Relaxed structures from a DFT study of Br on O's site in LiNbO3 (R3c)

They can include metastable forms and reference structures, such as a clean host or a free molecule. Learned potentials proposed many of the starting structures, and made any amorphous part.

A periodic cell (BrLi38Nb38O113, atomic moments summing to 0.9 μB), relaxed in r2SCAN:
190
Lattice="7.7065 10.3818 4.6279 12.8441 -1.4831 -4.6279 -5.1376 11.8649 -4.6279" pbc="T T T"
O 6.189 10.423 -7.789
O 8.594 8.774 -7.742
O 8.614 11.598 -7.701
Li 7.788 13.348 -7.172
Li 5.117 8.901 -6.961
Li 10.444 8.831 -6.926
Nb 7.879 9.998 -6.492
Nb 2.532 10.369 -6.271
Nb 10.232 5.914 -6.246
Nb 10.246 14.847 -6.237
O 12.164 3.027 -5.352
O 11.944 5.747 -5.36
O 6.825 5.752 -5.363
O 9.592 7.463 -5.352
O 6.725 8.929 -5.418
O 1.559 9.016 -5.364
O 11.858 9.018 -5.363
O 4.199 10.117 -5.375
O -0.894 10.22 -5.35
O 9.406 10.193 -5.371
Br 6.667 11.916 -5.412
O 11.925 14.646 -5.364
O 9.579 16.4 -5.362
O 11.849 17.922 -5.365
O 9.282 4.548 -5.334
O 4.442 7.452 -5.348
O 1.918 11.919 -5.342
O 12.131 11.921 -5.35
O 4.111 13.515 -5.341
O 9.232 13.514 -5.325
O 6.795 14.766 -5.24
Li 10.279 2.945 -4.593
Li 7.721 7.375 -4.585
Li 12.843 7.42 -4.628
Li 2.583 7.457 -4.603
Li 0.003 11.859 -4.619
Li 10.221 11.879 -4.63
Li 12.782 16.294 -4.624
Li 7.711 16.42 -4.604
Li 4.594 11.74 -4.516
Nb 15.364 17.654 -4.045
Nb 10.3 -0.023 -3.935
Nb 7.715 4.439 -3.906
Nb 12.825 4.495 -3.937
Nb 0.017 8.919 -3.902
Nb 5.151 8.877 -3.936
Nb 10.269 8.915 -3.92
Nb -2.546 13.325 -3.935
Nb 12.849 13.345 -3.927
Nb 2.508 13.404 -3.923
Nb 10.267 17.806 -3.924
Nb 7.775 13.532 -3.763
O 10.953 1.576 -3.091
O 13.841 3.112 -3.065
O 13.532 6.014 -3.05
O 3.472 8.71 -3.051
O 8.583 8.731 -3.055
O 13.735 8.738 -3.05
O -1.558 11.968 -3.053
O 13.525 14.892 -3.053
O 0.993 16.429 -3.059
O 16.45 16.366 -3.068
O 11.276 16.454 -3.051
O 3.459 17.62 -3.053
O 10.964 19.353 -3.067
O 8.637 -0.185 -3.028
O 5.837 1.541 -3.031
O 3.562 3.083 -3.045
O 8.69 3.095 -3.016
O 6.019 4.275 -3.043
O 11.172 4.281 -3.024
O 3.276 5.987 -3.014
O 8.39 5.994 -3.042
O 6.137 7.525 -3.049
O 1.008 7.551 -3.037
O 11.265 7.55 -3.041
O -1.645 8.704 -3.025
O 5.758 10.439 -3.03
O 16.101 10.449 -3.041
O 0.703 10.467 -3.042
O 10.947 10.457 -3.038
O 3.528 12.043 -3.014
O 8.696 12.046 -3.027
O 13.836 11.989 -3.038
O 0.852 13.208 -3.037
O 11.173 13.182 -3.036
O 16.308 13.181 -3.029
O -1.923 14.875 -3.027
O 3.279 14.897 -3.046
O 8.526 15.041 -2.976
O 6.156 16.471 -3.021
O 13.743 17.632 -3.048
O 8.599 17.681 -3.026
O 6.112 13.289 -2.89
Li 7.735 1.488 -2.298
Li 5.153 5.939 -2.293
Li 10.277 5.945 -2.301
Li 15.411 5.943 -2.305
Li 0.013 5.953 -2.296
Li 2.587 10.395 -2.301
Li 7.699 10.407 -2.336
Li 12.844 10.391 -2.308
Li 15.411 14.819 -2.294
Li -0.041 14.86 -2.287
Li 5.153 14.884 -2.266
Li 10.362 14.867 -2.253
Li 7.691 19.308 -2.304
Nb 0.01 2.991 -1.619
Nb 5.118 2.982 -1.622
Nb 10.303 2.981 -1.581
Nb 2.579 7.43 -1.6
Nb 7.711 7.426 -1.604
Nb 12.843 7.441 -1.614
Nb 17.982 7.408 -1.621
Nb 0.003 11.88 -1.59
Nb 5.139 11.894 -1.596
Nb 10.285 11.888 -1.602
Nb 15.419 11.865 -1.596
Nb 2.585 16.271 -1.641
Nb 12.866 16.326 -1.612
Nb 5.14 20.741 -1.613
Nb 7.721 16.383 -1.549
O 1.882 0.048 -0.754
O 19.558 10.518 -0.76
O 4.144 19.349 -0.795
O 1.692 20.554 -0.763
O 4.146 1.597 -0.738
O 1.672 2.787 -0.718
O 6.796 2.81 -0.719
O 4.439 4.508 -0.726
O 9.59 4.531 -0.737
O 1.58 6.068 -0.735
O 6.709 6.062 -0.735
O 11.847 6.081 -0.731
O 4.253 7.249 -0.723
O 9.381 7.256 -0.728
O 14.518 7.255 -0.736
O 1.892 8.973 -0.73
O 7.019 8.967 -0.74
O 12.16 8.983 -0.74
O 17.311 8.962 -0.74
O 4.142 10.527 -0.721
O 9.286 10.52 -0.741
O 14.427 10.502 -0.724
O 1.674 11.712 -0.718
O 6.813 11.694 -0.727
O 11.961 11.709 -0.719
O 17.089 11.677 -0.726
O 4.445 13.421 -0.707
O 9.593 13.431 -0.728
O 14.727 13.408 -0.722
O 1.56 14.927 -0.747
O 6.741 14.999 -0.709
O 11.847 14.963 -0.74
O 4.251 16.138 -0.737
O 9.392 16.2 -0.669
O 1.828 17.778 -0.728
O 7 17.911 -0.71
Li 2.547 4.46 0.02
Li 7.709 4.484 -0.016
Li 5.142 8.914 0.003
Li 10.279 8.912 0.003
Li 15.426 8.902 -0.014
Li 2.572 13.356 0.026
Li 7.712 13.365 0.02
Li 12.85 13.373 0.001
Li 5.148 17.797 0.033
Nb 5.133 5.934 0.707
Nb 10.28 5.937 0.706
Nb 2.575 10.391 0.708
Nb 7.71 10.393 0.696
Nb 12.84 10.404 0.703
Nb 5.136 14.84 0.72
Nb 10.289 14.854 0.71
O 3.463 5.76 1.592
O 5.829 7.471 1.577
O 10.968 7.491 1.566
O 3.561 9.024 1.581
O 8.706 9.029 1.566
O 13.835 9.022 1.578
O 6.037 10.206 1.58
O 11.173 10.207 1.579
O 8.399 11.929 1.578
O 6.136 13.47 1.571
O 8.607 14.665 1.586
O 5.851 16.362 1.595
Li 7.715 7.426 2.255
Li 5.146 11.868 2.319
Li 10.27 11.856 2.313
Li 7.685 10.394 4.457

A periodic cell (BrLi38Nb38O113, charge +3), relaxed in r2SCAN:
190
Lattice="7.7065 10.3818 4.6279 12.8441 -1.4831 -4.6279 -5.1376 11.8649 -4.6279" pbc="T T T"
O 8.603 8.76 -7.791
O 6.192 10.313 -7.844
O 8.612 11.572 -7.692
Li 8.044 13.345 -7.189
Li 10.48 8.819 -6.959
Li 5.089 8.85 -6.93
Nb 7.911 9.969 -6.556
Nb 2.503 10.369 -6.278
Nb 10.271 5.936 -6.235
Nb 10.271 14.854 -6.222
Br 6.41 11.987 -5.681
O 9.275 4.578 -5.351
O 4.487 7.46 -5.353
O 9.58 7.483 -5.379
O 1.541 9.012 -5.364
O 6.741 9.017 -5.415
O 11.841 9.024 -5.357
O 4.167 10.091 -5.39
O 9.36 10.213 -5.383
O 9.165 13.494 -5.407
O 11.932 14.63 -5.353
O 11.849 17.894 -5.364
O 12.14 3.004 -5.335
O 6.829 5.729 -5.327
O 11.932 5.749 -5.333
O -0.899 10.223 -5.333
O 1.921 11.927 -5.328
O 12.14 11.927 -5.327
O 4.098 13.534 -5.311
O 9.573 16.374 -5.338
O 6.765 14.783 -5.209
Li 10.251 3.044 -4.7
Li 10.195 11.892 -4.651
Li 2.588 7.43 -4.609
Li 7.714 7.383 -4.574
Li 12.843 7.428 -4.619
Li -0.005 11.847 -4.602
Li 12.767 16.256 -4.603
Li 7.69 16.446 -4.606
Li 4.491 11.69 -4.461
Nb 10.209 -0.289 -4.104
Nb 15.36 17.576 -4.059
Nb 7.733 4.433 -3.891
Nb 12.847 4.463 -3.935
Nb 0.027 8.922 -3.896
Nb 5.132 8.881 -3.941
Nb 10.265 8.911 -3.917
Nb -2.523 13.31 -3.942
Nb 12.844 13.32 -3.89
Nb 2.473 13.403 -3.916
Nb 10.263 17.788 -3.906
Nb 7.76 13.567 -3.818
O 5.778 10.541 -3.179
O 13.89 3.121 -3.082
O 11.255 7.546 -3.051
O 6.148 7.551 -3.058
O 8.588 8.722 -3.052
O 10.934 10.457 -3.055
O 8.67 12.042 -3.108
O 0.986 16.419 -3.061
O 16.407 16.363 -3.075
O 10.944 19.351 -3.076
O 8.672 -0.182 -3.004
O 5.831 1.546 -3.032
O 3.559 3.087 -3.04
O 8.774 3.053 -3.038
O 11.178 4.134 -3.03
O 6.049 4.263 -3.028
O 3.263 5.99 -3.023
O 8.408 5.973 -3.021
O 13.493 5.988 -3.035
O 1.005 7.552 -3.032
O -1.656 8.688 -3.036
O 3.485 8.723 -3.03
O 13.742 8.716 -3.038
O 16.116 10.436 -3.011
O 0.698 10.467 -3.025
O -1.557 11.958 -3.045
O 13.849 11.996 -3.001
O 3.473 12.063 -2.98
O 0.828 13.219 -3.023
O 11.161 13.196 -3.03
O 16.329 13.15 -3.008
O 6.096 13.261 -2.966
O -1.935 14.857 -3.019
O 3.265 14.922 -3.036
O 13.532 14.889 -3.043
O 8.521 14.996 -2.954
O 6.153 16.481 -3.013
O 11.286 16.454 -3.033
O 3.466 17.628 -3.025
O 13.776 17.614 -3.039
O 8.594 17.655 -3.017
O 11.248 1.131 -2.536
Li 7.687 10.42 -2.371
Li 7.76 1.475 -2.314
Li 0.011 5.945 -2.312
Li 5.157 5.949 -2.327
Li 15.375 5.947 -2.302
Li 10.284 5.969 -2.298
Li 2.573 10.398 -2.265
Li 12.841 10.388 -2.31
Li 15.418 14.781 -2.265
Li -0.056 14.854 -2.261
Li 5.172 14.872 -2.283
Li 7.695 19.304 -2.299
Li 10.352 14.865 -2.232
Nb 0.009 2.982 -1.61
Nb 5.122 2.955 -1.639
Nb 2.569 7.424 -1.593
Nb 7.708 7.435 -1.594
Nb 12.824 7.436 -1.608
Nb 15.46 11.848 -1.564
Nb 0.008 11.88 -1.568
Nb 5.143 11.905 -1.613
Nb 10.255 11.887 -1.622
Nb 2.601 16.227 -1.639
Nb 12.875 16.29 -1.595
Nb 5.139 20.748 -1.596
Nb 10.236 3.067 -1.516
Nb 7.711 16.385 -1.539
O 1.879 0.054 -0.751
O 17.235 8.879 -0.764
O 9.262 10.522 -0.758
O 1.817 17.811 -0.772
O 4.144 19.344 -0.794
O 1.689 20.547 -0.762
O 4.144 1.59 -0.732
O 1.657 2.776 -0.707
O 6.783 2.818 -0.713
O 4.428 4.5 -0.726
O 9.534 4.563 -0.685
O 1.557 6.057 -0.734
O 6.698 6.062 -0.742
O 11.8 6.075 -0.746
O 4.241 7.238 -0.721
O 14.495 7.207 -0.738
O 9.368 7.265 -0.701
O 1.889 8.971 -0.726
O 6.998 8.969 -0.74
O 12.153 8.979 -0.736
O 4.147 10.533 -0.743
O 14.432 10.503 -0.72
O 19.536 10.525 -0.707
O 1.672 11.709 -0.693
O 6.806 11.685 -0.742
O 11.932 11.698 -0.729
O 4.464 13.431 -0.718
O 9.582 13.424 -0.727
O 14.76 13.388 -0.704
O 1.578 14.94 -0.716
O 6.728 14.993 -0.71
O 11.849 14.957 -0.724
O 4.238 16.143 -0.712
O 9.386 16.188 -0.667
O 6.998 17.904 -0.7
O 17.128 11.684 -0.618
Li 5.122 8.911 -0.054
Li 2.529 4.443 0.01
Li 7.674 4.51 0.017
Li 15.308 8.836 -0.036
Li 10.264 8.929 0
Li 7.698 13.354 0.007
Li 12.855 13.36 -0.012
Li 5.17 17.809 0.024
Li 2.59 13.351 0.054
Nb 5.109 5.863 0.662
Nb 10.284 5.978 0.75
Nb 2.581 10.383 0.719
Nb 7.707 10.384 0.695
Nb 12.813 10.413 0.693
Nb 5.151 14.834 0.729
Nb 10.27 14.848 0.722
O 3.468 5.751 1.612
O 5.844 7.444 1.557
O 10.995 7.512 1.585
O 3.568 8.999 1.563
O 8.714 9.028 1.56
O 13.835 9.033 1.563
O 6.037 10.195 1.596
O 11.168 10.215 1.589
O 8.377 11.924 1.589
O 6.14 13.459 1.576
O 8.597 14.662 1.609
O 5.838 16.366 1.605
Li 7.758 7.415 2.23
Li 5.18 11.856 2.194
Li 10.254 11.852 2.301
Nb 5.188 8.738 2.918
Li 7.701 10.381 4.412

A periodic cell (BrLi38Nb38O113, charge +2, atomic moments summing to 0.8 μB), relaxed in r2SCAN:
190
Lattice="7.7065 10.3818 4.6279 12.8441 -1.4831 -4.6279 -5.1376 11.8649 -4.6279" pbc="T T T"
O 8.587 8.78 -7.796
O 6.185 10.348 -7.821
O 8.612 11.575 -7.699
Li 7.905 13.341 -7.198
Li 10.465 8.819 -6.969
Li 5.1 8.861 -6.933
Nb 7.907 9.972 -6.517
Nb 2.519 10.351 -6.265
Nb 10.276 5.924 -6.229
Nb 10.266 14.842 -6.222
Br 6.557 11.949 -5.552
O 4.477 7.452 -5.354
O 9.581 7.478 -5.381
O 1.554 9 -5.356
O 6.749 8.965 -5.415
O 11.842 9.016 -5.362
O 4.192 10.1 -5.381
O 9.376 10.206 -5.382
O 9.204 13.496 -5.366
O 11.936 14.63 -5.355
O 11.858 17.909 -5.36
O 12.151 3.008 -5.336
O 9.285 4.567 -5.346
O 6.833 5.732 -5.346
O 11.943 5.752 -5.337
O -0.894 10.212 -5.339
O 1.926 11.914 -5.333
O 12.146 11.921 -5.333
O 4.104 13.52 -5.327
O 9.585 16.383 -5.347
O 6.787 14.772 -5.231
Li 10.27 3.009 -4.65
Li 2.589 7.42 -4.599
Li 7.721 7.37 -4.574
Li 12.854 7.423 -4.615
Li 0.001 11.849 -4.613
Li 10.214 11.882 -4.638
Li 12.778 16.271 -4.619
Li 7.707 16.429 -4.614
Li 4.556 11.717 -4.491
Nb 15.366 17.59 -4.057
Nb 10.264 -0.169 -4.002
Nb 7.727 4.432 -3.896
Nb 12.846 4.463 -3.924
Nb 0.023 8.912 -3.896
Nb 5.137 8.871 -3.929
Nb 10.279 8.892 -3.911
Nb -2.534 13.314 -3.935
Nb 12.847 13.326 -3.898
Nb 2.492 13.393 -3.923
Nb 10.269 17.789 -3.909
Nb 7.767 13.541 -3.799
O 13.872 3.108 -3.067
O 6.147 7.534 -3.055
O 8.592 8.72 -3.059
O 10.94 10.446 -3.051
O 5.77 10.478 -3.091
O 8.683 12.038 -3.072
O 0.991 16.42 -3.059
O 16.405 16.373 -3.069
O 10.96 19.346 -3.068
O 8.653 -0.201 -3.02
O 5.835 1.537 -3.031
O 3.565 3.08 -3.039
O 8.747 3.069 -3.039
O 11.173 4.211 -3.034
O 6.042 4.262 -3.029
O 3.27 5.983 -3.021
O 8.404 5.98 -3.032
O 13.517 5.99 -3.036
O 1.005 7.543 -3.028
O 11.263 7.532 -3.049
O -1.659 8.687 -3.036
O 3.478 8.712 -3.035
O 13.739 8.718 -3.043
O 16.114 10.434 -3.016
O 0.698 10.459 -3.029
O -1.557 11.96 -3.044
O 3.506 12.05 -2.999
O 13.849 11.988 -3.017
O 0.845 13.205 -3.028
O 11.169 13.184 -3.03
O 16.319 13.161 -3.014
O -1.925 14.861 -3.019
O 3.273 14.911 -3.042
O 13.539 14.887 -3.05
O 8.523 15.007 -2.967
O 11.29 16.447 -3.039
O 6.157 16.468 -3.016
O 3.466 17.621 -3.041
O 13.772 17.615 -3.049
O 8.602 17.66 -3.019
O 11.09 1.409 -2.923
O 6.102 13.265 -2.936
Li 7.697 10.405 -2.352
Li 7.748 1.48 -2.304
Li 0.008 5.938 -2.301
Li 5.155 5.938 -2.302
Li 10.285 5.939 -2.295
Li 15.405 5.936 -2.301
Li 2.582 10.396 -2.282
Li 12.847 10.384 -2.305
Li 15.415 14.79 -2.268
Li -0.046 14.852 -2.277
Li 5.166 14.872 -2.276
Li 7.692 19.298 -2.3
Li 10.35 14.861 -2.241
Nb 18.009 7.344 -1.652
Nb 0.01 2.972 -1.609
Nb 5.117 2.968 -1.622
Nb 2.573 7.416 -1.589
Nb 7.715 7.425 -1.597
Nb 12.846 7.432 -1.603
Nb 15.449 11.849 -1.574
Nb 0.006 11.874 -1.577
Nb 5.148 11.894 -1.6
Nb 10.272 11.877 -1.608
Nb 2.6 16.232 -1.647
Nb 12.873 16.291 -1.597
Nb 5.144 20.739 -1.605
Nb 10.275 3.014 -1.55
Nb 7.716 16.376 -1.544
O 1.889 0.045 -0.753
O 17.288 8.935 -0.757
O 19.556 10.496 -0.753
O 1.827 17.815 -0.773
O 4.148 19.341 -0.791
O 1.694 20.55 -0.758
O 4.146 1.589 -0.73
O 1.665 2.775 -0.704
O 6.793 2.804 -0.715
O 4.44 4.502 -0.722
O 9.568 4.539 -0.717
O 1.566 6.051 -0.729
O 6.707 6.061 -0.735
O 11.831 6.069 -0.739
O 4.247 7.235 -0.718
O 14.518 7.227 -0.733
O 9.381 7.256 -0.715
O 1.896 8.963 -0.722
O 7.016 8.966 -0.741
O 12.161 8.972 -0.737
O 4.146 10.531 -0.726
O 9.277 10.513 -0.75
O 14.435 10.497 -0.717
O 1.673 11.7 -0.703
O 6.814 11.69 -0.732
O 11.948 11.691 -0.725
O 17.121 11.678 -0.664
O 4.457 13.426 -0.713
O 9.592 13.418 -0.725
O 14.754 13.392 -0.709
O 1.581 14.94 -0.726
O 11.856 14.949 -0.726
O 6.733 14.991 -0.706
O 4.24 16.143 -0.719
O 9.393 16.179 -0.671
O 7.005 17.901 -0.706
Li 2.543 4.446 0.02
Li 7.694 4.491 -0.005
Li 5.139 8.909 -0.013
Li 10.278 8.915 0.005
Li 15.386 8.868 -0.015
Li 2.583 13.346 0.048
Li 7.709 13.354 0.015
Li 12.858 13.351 0.006
Li 5.168 17.796 0.024
Nb 5.128 5.905 0.696
Nb 10.285 5.951 0.727
Nb 2.581 10.383 0.719
Nb 7.714 10.384 0.699
Nb 12.833 10.4 0.703
Nb 5.145 14.827 0.728
Nb 10.276 14.842 0.724
O 3.47 5.75 1.608
O 5.832 7.464 1.575
O 10.984 7.494 1.575
O 3.568 9.008 1.577
O 8.714 9.025 1.567
O 13.84 9.019 1.578
O 6.042 10.197 1.584
O 11.177 10.202 1.587
O 8.393 11.923 1.583
O 6.14 13.462 1.579
O 8.604 14.656 1.603
O 5.832 16.367 1.604
Li 7.732 7.419 2.244
Li 5.171 11.85 2.283
Li 10.269 11.846 2.312
Li 7.707 10.373 4.436

A periodic cell (BrLi38Nb38O113, charge +5), relaxed in r2SCAN with forces of up to 0.16 eV/Å left:
190
Lattice="7.7065 10.3818 4.6279 12.8441 -1.4831 -4.6279 -5.1376 11.8649 -4.6279" pbc="T T T"
O 8.554 8.796 -7.725
O 6.178 10.579 -7.568
O 8.607 11.639 -7.65
Li 10.461 8.818 -6.979
Li 5.134 8.917 -6.922
Nb 7.877 10.024 -6.526
Nb 10.395 15.047 -6.407
Nb 10.271 5.912 -6.265
Nb 2.57 10.363 -6.232
Br 7.67 13.24 -5.855
O 9.277 4.569 -5.367
O 11.948 5.737 -5.376
O 6.802 5.762 -5.378
O 4.464 7.478 -5.375
O 9.597 7.471 -5.389
O 1.574 9.013 -5.359
O 6.725 9.05 -5.388
O 11.835 9.023 -5.375
O 4.247 10.222 -5.36
O 1.871 11.924 -5.359
O 12.153 11.927 -5.352
O 4.144 13.448 -5.374
O 11.911 14.632 -5.372
O 9.582 16.394 -5.367
O 11.86 17.931 -5.374
O 12.187 2.97 -5.301
O -0.887 10.2 -5.344
O 9.335 10.26 -5.345
O 9.296 13.514 -5.343
O 6.785 14.664 -5.335
Li 10.276 2.987 -4.713
Li 2.588 7.445 -4.595
Li 7.698 7.426 -4.619
Li 12.852 7.437 -4.632
Li -0.01 11.841 -4.63
Li 10.208 11.884 -4.562
Li 7.738 16.252 -4.567
Li 12.792 16.276 -4.637
Li 4.997 11.886 -4.476
Nb 15.358 17.588 -4.072
Nb 7.635 4.528 -3.997
Nb 10.291 8.88 -3.965
Nb 2.502 13.335 -3.98
Nb 10.288 17.842 -3.955
Nb 10.238 -0.021 -3.927
Nb 12.828 4.517 -3.932
Nb 0.028 8.904 -3.903
Nb 5.141 8.913 -3.931
Nb -2.506 13.338 -3.928
Nb 12.836 13.329 -3.914
Li 12.879 1.52 -3.667
O 3.531 3.078 -3.076
O 8.634 3.075 -3.069
O 13.886 3.132 -3.1
O 6.006 4.281 -3.067
O 11.162 4.265 -3.057
O 8.383 5.987 -3.051
O 11.266 7.55 -3.05
O 6.145 7.555 -3.071
O -1.657 8.677 -3.055
O 3.471 8.717 -3.055
O 8.604 8.701 -3.077
O 5.806 10.48 -3.082
O 8.694 11.917 -3.05
O 5.976 13.179 -3.064
O 3.241 14.885 -3.09
O 13.512 14.898 -3.072
O 0.991 16.435 -3.066
O 16.414 16.372 -3.088
O 11.289 16.461 -3.079
O 3.469 17.601 -3.068
O 13.766 17.631 -3.05
O 8.584 -0.175 -3.043
O 5.8 1.543 -3.04
O 10.949 1.544 -3.039
O 3.261 5.961 -3.041
O 13.531 6.026 -3.044
O 1.026 7.542 -3.049
O 13.731 8.727 -3.032
O 10.967 10.431 -3.043
O 0.686 10.45 -3.033
O 16.096 10.452 -3.031
O -1.557 11.97 -3.045
O 3.536 11.992 -3.044
O 13.851 11.991 -3.041
O 11.164 13.147 -3.043
O 0.878 13.18 -3.042
O 16.333 13.177 -3.043
O -1.898 14.889 -3.039
O 8.454 14.933 -3.026
O 6.162 16.447 -3.047
O 8.615 17.639 -3.032
O 10.974 19.352 -3.044
Li 7.683 10.314 -2.413
Li 10.351 14.848 -2.416
Li 5.112 14.875 -2.435
Li 7.629 1.445 -2.345
Li 10.288 5.946 -2.316
Li 0.033 5.952 -2.325
Li 5.14 5.968 -2.338
Li 15.409 6.05 -2.335
Li 2.537 10.357 -2.331
Li 12.888 10.366 -2.306
Nb 7.707 13.347 -2.345
Li -0.02 14.833 -2.296
Li 15.391 14.794 -2.322
Li 7.699 19.323 -2.309
Nb 10.058 2.987 -1.755
Nb -0.007 2.975 -1.677
Nb 2.609 16.215 -1.682
Nb 5.109 2.984 -1.639
Nb 2.572 7.441 -1.591
Nb 12.832 7.425 -1.591
Nb 18.011 7.416 -1.628
Nb 7.743 7.465 -1.644
Nb 10.348 11.769 -1.624
Nb 15.409 11.847 -1.587
Nb 0.018 11.883 -1.588
Nb 5.02 11.851 -1.619
Nb 12.8 16.325 -1.648
Nb 7.759 16.423 -1.62
Nb 5.157 20.756 -1.588
O 6.874 11.897 -0.886
O 9.378 13.352 -0.885
O 6.863 14.79 -0.89
O 6.796 2.786 -0.75
O 1.564 6.074 -0.753
O 6.73 6.062 -0.758
O 4.265 7.244 -0.753
O 7.023 9.016 -0.785
O 14.729 13.415 -0.751
O 11.808 14.936 -0.784
O 4.291 16.102 -0.788
O 1.853 17.806 -0.779
O 4.134 19.368 -0.776
O 1.893 0.054 -0.73
O 4.118 1.62 -0.739
O 1.596 2.78 -0.659
O 4.447 4.513 -0.737
O 9.621 4.495 -0.735
O 11.853 6.053 -0.73
O 9.377 7.242 -0.737
O 14.528 7.25 -0.73
O 1.889 8.972 -0.717
O 12.159 8.975 -0.729
O 17.346 8.956 -0.706
O 4.161 10.473 -0.705
O 9.309 10.476 -0.725
O 14.421 10.501 -0.714
O 19.577 10.551 -0.688
O 1.689 11.69 -0.721
O 11.973 11.709 -0.703
O 17.095 11.681 -0.715
O 4.417 13.398 -0.733
O 1.58 14.952 -0.743
O 9.396 16.175 -0.713
O 7.003 17.868 -0.711
O 1.692 20.578 -0.72
Li 2.542 4.464 -0.107
Li 7.723 4.457 -0.022
Li 5.138 8.905 0.001
Li 10.295 8.884 0.03
Li 15.409 8.907 -0.005
Li 2.551 13.341 0.043
Li 12.85 13.344 -0.01
Li 5.162 17.799 -0.011
Li 7.715 13.345 0.301
Nb 5.252 5.96 0.623
Nb 10.301 5.939 0.713
Nb 2.558 10.392 0.734
Nb 7.73 10.356 0.678
Nb 12.842 10.365 0.733
Nb 5.107 14.826 0.68
Nb 10.294 14.867 0.68
O 6.131 13.458 1.545
O 3.496 5.849 1.556
O 5.853 7.491 1.562
O 10.958 7.487 1.579
O 3.583 9.044 1.595
O 8.68 9.036 1.584
O 13.845 9.012 1.592
O 6.049 10.232 1.562
O 11.162 10.187 1.593
O 8.396 11.923 1.556
O 8.599 14.652 1.555
O 5.85 16.338 1.551
Li 7.752 7.401 2.249
Li 10.27 11.841 2.299
Li 5.139 11.873 2.316
Li 7.71 10.403 4.391
